First-principles data

K3ThSbO6 in R-3c, #167 by a hybrid's calculation of manganese's light (HSE06 ΔSCF on r2SCAN+U's structure, scaled to measurement) → Mn⁴⁺ ²E emission energy 1.76 eV
MgInAlO4 in Imma, #74 by a hybrid's calculation of manganese's light (HSE06 ΔSCF on r2SCAN+U's structure, scaled to measurement) → Mn⁴⁺ ²E emission energy 1.85 eV
calcite-type AlBO3 in R-3c by a hybrid's calculation of manganese's light (HSE06 ΔSCF on r2SCAN+U's structure, scaled to measurement) → Mn⁴⁺ ²E emission energy 1.79 eV
jadeite (NaAlSi2O6) in C2/c, #15 by a hybrid's calculation of manganese's light (HSE06 ΔSCF on r2SCAN+U's structure, scaled to measurement) → Mn⁴⁺ ²E emission energy 1.81 eV
In2TiO5 (indium titanate) in C2/m, #12 by a hybrid's calculation of manganese's light (HSE06 ΔSCF on r2SCAN+U's structure, scaled to measurement) → Mn⁴⁺ ²E emission energy 1.83 eV
Ba3AgSbO6 in R-3c, #167, ion: Mn4+ by a hybrid's calculation of manganese's light (HSE06 ΔSCF on r2SCAN+U's structure, scaled to measurement) → Mn⁴⁺ ²E emission energy 1.85 eV
Li3TaO4 (lithium orthotantalate) in P2/c, #13 by a hybrid's calculation of manganese's light (HSE06 ΔSCF on r2SCAN+U's structure, scaled to measurement) → Mn⁴⁺ ²E emission energy 1.75 eV
KBa3SbO6 in R-3c, #167 by a hybrid's calculation of manganese's light (HSE06 ΔSCF on r2SCAN+U's structure, scaled to measurement) → Mn⁴⁺ ²E emission energy 1.86 eV